First-principles data

Formula  Space group  System  Functional  Calculated energy gap [eV]  observed
Mo6AgNi  Pm-3  -  HSE06  0.00  -
CsBa2TaO5  Immm  -  DD-RSH-CAM  5.95  -
ordered Hf0.5Ti0.5Te2  P2/m  at a pressure of 1.5 GPa  HISS+SOC  0.00  -
Cu2InAlSe3S  P1  -  HISS  2.23  -
Y4CuAg3Sn2  Cm  -  PBEsol  0.00  -
Hf4C3N  P4/mmm  -  rSCAN  0.00  -
MgCd4Te2Se3  P1  on the lattice of MgZn4Te2Se3  AM05  1.28  -
CdCuZn2  P4/mmm  -  HSE06  0.00  -
Zn3Be3Se5Te  P3m1  -  GW (G0W0 from r2SCAN)  3.20  -
BaSr3AsBiO  I4mm  -  r2SCAN+D3(BJ)-ATM  1.16  -
LiNbCoAl  F-43m  -  revPBE0  1.57  -
ordered Mg0.25Zn0.75Te  R3m  -  HSE06  2.23  Mg0.25Zn0.75Te (alloy, F-43m): band gap = 2.4 eV (UV-vis-NIR transmittance)